DFT results

potassium silver vanadium sulfide (K2AgVS4) in Fddd | DFT-PBE | heat of formation -0.96 eV per atom
B20 MnSi in P213 | PBE+D3 | lattice parameter a 4.472 Å; vs lab value: a = 4.56 Å